With r2SCAN, we obtain for HfSn4O10 [Cmmm] a ΔEf of -2.25 eV per atom.

Calculations on the gadolinium pyrosilicate(0 1 0) surface [P2_1/c] with r2SCAN yield an E_surf of 0.90 J/m².

With r2SCAN+rVV10, we obtain for Th4Ba2LiRbCO3F12 [Cmme] a net magnetic moment μ of 0.00 Bohr magnetons per atom.

With r2SCAN+D4, we obtain for copper(II) telluride [P-3m1] a mean atomic volume of 23.6 A^3/atom. Experiment gives CuTe (Pmmn) a volume of 21.37 Å³/atom (diffraction).

With r2SCAN, we obtain for Zr3Ge [I-4] a net magnetic moment μ of 0.00 Bohr magnetons per atom.

Calculations on copper(II) selenate [P-1] with r2SCAN+U+rVV10 yield a shear modulus of elasticity of 35 GPa and a modulus of elasticity in tension of 89 GPa.

With r2SCAN, we obtain for a neutral S vacancy in NaBa2Sr2SiS4 [I-4] a change in net magnetic moment per vacancy of 0.00 Bohr magnetons.

Calculations on BeZnS2 [Pna2_1] with HSE06 yield a net magnetic moment μ of 0.00 Bohr magnetons per atom.

Calculations on tetragonal indium monotelluride [I4/mcm] with r2SCAN+rVV10 yield a D_calc of 6.28 g/cm3, an energy relative to the most stable decomposition products of 67 meV/atom, a cohesive energy Ec of 2.95 eV per atom and a density of states at the Fermi energy of 0.02 per eV per atom. Measurements on it find a density of 6.29 g/cm³ (tetragonal).

Calculations on Sn2K2O3 [P4_12_12] with r2SCAN+rVV10 yield a shear modulus of elasticity of 24 GPa and a modulus of elasticity in tension of 57 GPa.

Calculations on NbSbO5 [P2_1/c] with r2SCAN yield a ΔEf of -2.18 eV per atom.

With r2SCAN, we obtain for the Al3Au4(1 1 2) surface [I4/mmm] an E_surf of 0.84 J/m².

Calculations on the Ti3ScC3N(01-18) surface [R3m] with RPBE yield an energy of hydrogen adsorption with the revised Perdew–Burke–Ernzerhof (RPBE) functional of -0.94 eV.

Calculations on Ca11BaC24 [Pm] with r2SCANh yield a D_calc of 2.39 g/cm3.

Calculations on YICl2 [Cmcm] with r2SCAN+rVV10 yield a mean atomic volume of 27.9 A^3/atom.

With HSE06, we obtain for Li2SbAsO4F4 [P-1] a calculated band gap Eg of 4.34 eV.